Cu2C2N2SeS (Pm), 1 + 1 superlattice by LDA -> hole effective mass m_h* harmonically averaged over directions 0.613 m_0
orthorhombic NbMoW₆ (#47), 1/1 superlattice by PBEsol -> Debye temperature from elastic constants 378.6 K
C15 TiCr₂ by PET-OMat-S (machine-learned potential) -> bulk modulus B_0 193 GPa [experimental value: TiCr2 (C14, P63/mmc): bulk modulus = 159 GPa]
monoclinic Ag₂ZnCdInGa (#6), 1/1 superlattice by r²SCAN -> DOS within ~0.4 eV of E_F 0.293 states/eV per atom
trigonal K₂ScInO₄ (#164), 1/1 superlattice by LDA -> cell volume per atom 13 Å³ per atom
trigonal Sr₃Ca₃Sn₂O (#164), 2/2 superlattice by SOGGA (remark: doubtful: the average over energy may be far from the value at the Fermi level itself, and can even change the other way) -> DOS within ~0.4 eV of E_F 0.338 states/eV per atom
HfZrTeSe (Pm), 2 + 2 superlattice by PBEsol -> DOS within ~0.4 eV of E_F 0.396 states/eV per atom
monoclinic Sn₄SSe₃ (#6) by rev-vdW-DF2 -> m_e* 0.21 m_0
orthorhombic BaSrMg₆Ag₄ (#51), 2/2 superlattice by r²SCAN -> cell volume per atom 25 Å³ per atom
cubic Ti₃Pt (#223) by r2SCAN+rVV10 -> theoretical electronic band gap 0.0 eV [experimental value: band gap = 0 eV (a metal, no gap)]
tetragonal AuAg₂S₂ (#139) by r²SCAN -> cell volume per atom 21 Å³ per atom
orthorhombic Ag₂SiSTe₂ (#36) by PBEsol -> m_e* 0.11 m_0
orthorhombic Lu₂MnNi₂ (#71) by PBEsol -> DOS within ~0.4 eV of E_F 0.927 states/eV per atom, spin polarisation near the Fermi level -19.66 %, maximum site-projected spin moment 2.977 μ_B
tetragonal Fe₃Pd₂Pt₂Ni (#107), 1/1 superlattice by MACE-MPA-0 (machine-learned potential) -> Debye temperature from elastic constants 348.1 K
orthorhombic Y₄AlGaSn₄ (#47), 1/1 superlattice by PBEsol -> DOS within ~0.4 eV of E_F 0.492 states/eV per atom
VMoNi4 (Pmmn), 2 + 2 superlattice by HSE12s -> cell volume per atom 11 Å³ per atom